Compound; Space group; Case; lab value; Method; Remark; Result
MgCdSe2; P-4m2; -; -; the RPA on the bulk modulus (on r2SCAN's orbitals); -; random phase approximation (RPA) bulk modulus B 53.6 GPa
Ni2Ga; P63/mmc; -; -; DFT-r2SCAN; -; total magnetic moment per atom 0.0 μB/atom
TcCuAl2; P4/mmm; (211) surface; -; DFT-r2SCAN; -; E_surf 2.1 J m-2
Fe3SnGe2; P6/mmm; -; -; DFT-r2SCAN; -; volume 16 A^3/atom
CaMg3Si4O12; C2; -; -; DFT-r2SCAN; -; bulk modulus 104 GPa
Cs2Mn3S4; Ibam; -; -; r2SCAN+DMFT at 600 K, paramagnetic; -; "largest equal-time local moment along one axis in DMFT 4.74 μ_B; largest persistent on-site moment along one axis in the paramagnetic DMFT solution 4.72 μ_B; paramagnetic bandgap Eg calculated with DMFT 3.01 eV"
B1 niobium carbide; -; -; formation enthalpy -33.2 kcal/mol (298 K); DFT-r2SCAN; -; formation enthalpy -0.6 eV atom⁻¹
Rb2LiScF6; Fm-3m; -; -; DFT-r2SCAN; -; volume 14 A^3/atom
rock-salt lanthanum antimonide; -; -; volume 34.17 Å³/atom (diffraction); r2SCAN+rVV10; -; volume 35 A^3/atom
SrIr2GaSi; I4mm; -; -; DFT-r2SCAN; -; formation enthalpy -0.8 eV atom⁻¹
thallium tantalum selenide; I-43m; -; -; G₀W₀@HSE06 with spin-orbit coupling; -; "E_inv (G0W0, negative for inverted bands) 2.89 eV; G0W0 class margin 2.89 eV"
Hf3Se4; Cmmm; -; -; DFT-r2SCAN; -; volume 22 A^3/atom
RbBSe3; P21/c; -; -; DFT-r2SCAN; -; formation enthalpy -0.7 eV atom⁻¹
Fe6SiB2; Immm; -; -; DFT-r2SCAN; -; total magnetic moment per atom 1.5 μB/atom
TiWP2; P-3m1; (20-21) surface; -; DFT-r2SCAN; -; E_surf 1.8 J m-2
FeCo6; C2/m; -; -; DFT-r2SCAN; -; "G-modulus 110 GPa; Young's modulus of elasticity 279 GPa"
chromium(III) fluoride; R-3c; -; formation enthalpy -1159 kJ/mol (hexagonal, 298 K); r2SCAN+rVV10; -; formation enthalpy -3.1 eV atom⁻¹
Li2PdP2O7; Imma; -; -; G₀W₀@r2SCAN; -; offset of the lowest direct bandgap above the fundamental bandgap in one-shot GW before excitonic corrections 0.02 eV
Sc5Co; Cmcm; (010) surface; -; DFT-r2SCAN; -; E_surf 1.2 J m-2
MgCr2O4; Fd-3m; -; ordered moment 2.63 μB (for Cr, 4.2 K); DFT-PBEsol; -; "largest atom-resolved magnetic moment 2.29 μ_B; μ0M 0.00 T; min(E_non-FM) − EFM -82 meV per magnetic atom"
Mg2Cd2Te3Se; C2; -; -; a photovoltaic cell's simulation (drift-diffusion, with HSE06's gap and AMSET on r2SCAN's bands); -; "η_cell under lamp irradiation 13.5 %; PV cell fill factor in lamplight 82 %; short-circuit photocurrent normalised to incident optical power from the lamp 142 mA/W; open-circuit photovoltage under lamp light 1.16 V"
beryl (Be3Al2Si6O18); -; (0001) surface; -; DFT-r2SCAN; may be polar; E_surf 4.4 J m-2
Ti4Cr2Ge5; Ibam; (110) surface; -; DFT-r2SCAN; -; E_surf 1.3 J m-2
La2NiCu3; Imm2; -; -; DFT-r2SCAN; -; total magnetic moment per atom 0.0 μB/atom